Computed values

| Compound | Symmetry | Functional | Result | experimental value |
|---|---|---|---|---|
| K$_3$OBr | P6$_3$/mmc | DFT-HSE06 | computed minimum direct band gap 1.90 eV | - |
| RbLiSe (rubidium lithium selenide) | P4/nmm | DFT-HSE06 | computed minimum direct band gap 3.44 eV | - |
| Rb$_2$CuGaP$_2$ (rubidium copper gallium phosphide) | Pmmn | DFT-HSE06 | computed minimum direct band gap 0.65 eV | - |
| antimony sulfobromide (SbSBr) | Pnma | r2SCAN+rVV10 | computed minimum direct band gap 2.11 eV | band gap 2.22 eV |
| tungsten oxytetrachloride (WOCl$_4$) | I4 | DFT-HSE06 | computed minimum direct band gap 3.06 eV | - |
| KNa$_2$Nb$_3$O$_9$ (potassium sodium niobium oxide) | P3c1 | DFT-HSE06 | computed minimum direct band gap 3.93 eV | - |
| Ce$_2$ON$_2$ | P$\bar{3}$m1 | DFT-HSE06 | computed minimum direct band gap 2.25 eV | - |
| Zn3BeTe4 | I-42m | DFT-HSE06 | computed minimum direct band gap 2.67 eV; density 5.46 g/cm³; signed distance to the hull of all other phases (positive above) 10 meV/atom | - |
| RbKO2 | P-62m | DFT-HSE06 | computed minimum direct band gap 3.82 eV; density 3.30 g/cm³; signed distance to the hull of all other phases (positive above) 19 meV/atom | - |
| CuNbO$_2$ (copper niobium oxide) | P$\bar{6}$m2 | DFT-HSE06 | computed minimum direct band gap 2.27 eV | - |
| LiAlSiO$_4$ | P6$_4$22 | DFT-HSE06 | computed minimum direct band gap 6.65 eV | - |
| CuIn$_3$I$_4$ (copper indium iodide) | I$\bar{4}$3m | DFT-HSE06 | computed minimum direct band gap 1.38 eV | - |
| KLiBeH4 | P63 | DFT-HSE06 | computed minimum direct band gap 6.53 eV | - |
| PbBi2S4 | R-3m | DFT-HSE06 | computed minimum direct band gap 1.53 eV | - |
| thallium pyrovanadate (Tl$_4$V$_2$O$_7$) | P$\bar{3}$m1 | DFT-HSE06 | computed minimum direct band gap 3.29 eV; computed E$_g$ (with SOC) 3.02 eV | - |
| CaLaO(BO$_3$) | Pmm2 | DFT-HSE06 | computed minimum direct band gap 3.13 eV | - |
| tellurium dioxide (TeO$_2$) | Pnma | DFT-HSE06 | computed minimum direct band gap 4.38 eV | TeO2 (alpha-TeO2 (paratellurite), P41212): smallest direct gap 3.79 eV (powder, diffuse reflectance spectroscopy) |
| KAg$_4$GaSe$_4$ (potassium silver gallium selenide) | P$\bar{4}$2m | DFT-HSE06 | computed minimum direct band gap 2.37 eV | - |
| Ba2SrI6 | Immm | DFT-HSE06 | computed minimum direct band gap 4.27 eV | - |
| scheelite-type silver perrhenate | - | DFT-HSE06 | computed minimum direct band gap 3.57 eV | - |
| CaAs$_2$O$_6$ | P$\bar{3}$1m | DFT-HSE06 | computed minimum direct band gap 5.97 eV | - |
| CsWO3(OH) | P21 | DFT-HSE06 | computed minimum direct band gap 5.01 eV | - |
| Ag$_2$TaNbO$_6$ (silver tantalum niobium oxide) | R3 | DFT-HSE06 | computed minimum direct band gap 3.49 eV | - |
| LiCuF$_4$ (lithium copper fluoride) | I4/mcm | DFT-HSE06 | computed minimum direct band gap 3.72 eV | - |
| LiH | P63/mmc | DFT-HSE06 | computed minimum direct band gap 4.05 eV | - |
| RbKSe$_3$ (rubidium potassium selenide) | Cmc2$_1$ | DFT-HSE06 | computed minimum direct band gap 1.72 eV | - |
| BaV2O6 | C2/m | DFT-HSE06 | computed minimum direct band gap 4.16 eV | - |
| KGeIO$_6$ | P312 | HSE06+D3 | computed minimum direct band gap 5.04 eV; density 4.34 g/cm³; signed distance to the hull of all other phases (positive above) 20 meV/atom | - |
| KGeBr$_2$F | P2$_1$/m | DFT-HSE06 | computed minimum direct band gap 4.45 eV | - |
| antimony telluroiodide (SbTeI) | Pnma | DFT-HSE06 | computed minimum direct band gap 1.62 eV | - |
| GaTeCl | Pnnm | DFT-HSE06 | computed minimum direct band gap 2.97 eV | - |
| diselenium dibromide (Se$_2$Br$_2$) | Aea2 | r2SCAN+rVV10 | computed minimum direct band gap 1.80 eV | - |